Simulation summary

With r2SCAN, we obtain for Cd4TaNb3O14 (R-3m) a calculated density of 6.71 g/cm³, an energy relative to the most stable decomposition products of 10 meV/atom and a crystal binding energy relative to isolated atoms of 5.63 eV atom⁻¹.

With HSE06, we obtain for RbTlTi2O5 (P21/c) a magnetic moment of 0.00 μB per atom.

With r2SCAN+rVV10, we obtain for Li2AgAs (Pnma) a calculated density of 4.65 g/cm³ and a crystal binding energy relative to isolated atoms of 2.83 eV atom⁻¹.

Calculations on Al5C3N (P6_3/mmc) with HSE06 with spin-orbit coupling yield a computed bandgap energy of 2.31 eV. Experiment gives Al5C3N (alloy, P63/mmc) a band gap of 2.2 eV.

Calculations on Ba4Co3IO12 (Im-3) with r2SCAN+U yield a G-modulus of 69 GPa and an E of 168 GPa.

With r2SCAN, we obtain for CuTcO4 (C2/m) a surface area fraction of the dominant form on the equilibrium crystal shape of 83 %, a flatness of the crystal's equilibrium form of 1.06, a degree of elongation of the equilibrium particle shape of 2.57 and a 5 nm particle formation energy of -1.245 eV atom⁻¹.

Calculations on the (001) face of LaYCu4 (C2/m) with r2SCAN yield a workfunction of 3.20 eV.

Calculations on Si2C3H6 (R-3c) with r2SCAN yield a magnetic moment of 0.00 μB per atom.

Calculations on thiospinel Ni2CoS4 with r2SCAN yield a magnetic moment of 0.10 μB per atom.

Calculations on Hg8AlSi2AsTe16 (P-4) with r2SCAN+rVV10 yield a formation energy of -0.14 eV atom⁻¹.

Calculations on Cs2PdSi5Se4S8 (I4/mcm) with r2SCAN yield an atomic volume of 33.0 A^3/atom.

Calculations on Nb7Pd4Pt12Au4 (C2/m) with r2SCAN yield a calculated density of 16.22 g/cm³, an energy relative to the most stable decomposition products of 9 meV/atom, a crystal binding energy relative to isolated atoms of 5.90 eV atom⁻¹ and a total density of states (TDOS) at EF of 0.47 per eV per atom.